- CoNi<sub>4</sub>Si<sub>10</sub> (I4/m), (001) biaxial strain, ε = +2%: MACE-MPA-0 (machine-learned potential) volume per atom 14 Å³ per atom
- CaMg<sub>2</sub>As<sub>2</sub> (P-3m1): PBEsol volume per atom 23 Å³ per atom; vs experiment: volume 23.26 Å³/atom (diffraction)
- LuAlO3 (R3c): MACE-MPA-0 (machine-learned potential) volume per atom 10 Å³ per atom
- ordered Ta<sub>0.4</sub>Nb<sub>0.6</sub>C (R-3m): PBE volume per atom 11 Å³ per atom
- CoB (Pnma): PET-OMat-S (machine-learned potential) volume per atom 8 Å³ per atom; vs experiment: volume 7.86 Å³/atom (diffraction)
- Al<sub>2</sub>NP (R3m), ε_[1-100] = +1%, uniaxial: LDA volume per atom 15 Å³ per atom
- ordered Sc<sub>0.5</sub>Ga<sub>0.5</sub>N (P3m1): LDA volume per atom 13 Å³ per atom
- RuW<sub>7</sub> (Im-3m), ε_[111] = -1.6%, uniaxial: GFN1-xTB (tight binding) volume per atom 17 Å³ per atom
- ScTiC<sub>2</sub> (R-3m): PBEsol volume per atom 11 Å³ per atom
- InSbTe3 (Cc): MACE-MPA-0 (machine-learned potential) volume per atom 39 Å³ per atom
- cubic Laves phase LaRh<sub>2</sub>: PET-OMat-S (machine-learned potential) volume per atom 19 Å³ per atom; vs experiment: volume 18.63 Å³/atom (diffraction)
- GeSb<sub>2</sub>Se<sub>2</sub>Te<sub>2</sub> (Imm2), pressure: 2 GPa: PET-MAD-S 1.6 (machine-learned potential) volume per atom 29 Å³ per atom
- GeSi3O8 (C2), -2.4% uniaxial strain along [010]: PBEsol volume per atom 14 Å³ per atom
- FeIrNi<sub>2</sub> (Pmm2), pressure: 12 GPa: CHGNet 0.3.0 (machine-learned potential) volume per atom 11 Å³ per atom
- LiCuMnF4 (Imma): PBE+U volume per atom 12 Å³ per atom
- cubic perovskite YAlO<sub>3</sub> (Pm-3m): PBE volume per atom 10 Å³ per atom; vs experiment: YAlO3 (P63/mmc): volume 12.34 Å³/atom (diffraction)
- 2H-InAs, (0001) biaxial strain, ε = +2%: SevenNet-0 (machine-learned potential) volume per atom 30 Å³ per atom; vs experiment: unstrained InAs (F-43m): volume 27.79 Å³/atom (diffraction)
- ScAlN2 (C2/m): PET-OMAD-S (machine-learned potential) volume per atom 10 Å³ per atom
- V3Ag4Si6 (I4/mmm): PBE volume per atom 15 Å³ per atom
- ordered CdSe<sub>0.5</sub>Te<sub>0.5</sub> (P4/mmm): PET-OMat-S (machine-learned potential) volume per atom 26 Å³ per atom
- ordered Zn<sub>2</sub>Sn<sub>0.5</sub>Si<sub>0.5</sub>O<sub>4</sub> (P2/m): PBE volume per atom 11 Å³ per atom
- Zr<sub>3</sub>SiO<sub>8</sub> (P4/mmm), pressure: 4.5 GPa: PET-MAD-S 1.6 (machine-learned potential) volume per atom 10 Å³ per atom
- Hf<sub>3</sub>Au<sub>4</sub> (R-3): r2SCAN volume per atom 19 Å³ per atom
- ordered Mg<sub>0.5</sub>Zn<sub>0.5</sub>O (P-4m2): PBEsol volume per atom 12 Å³ per atom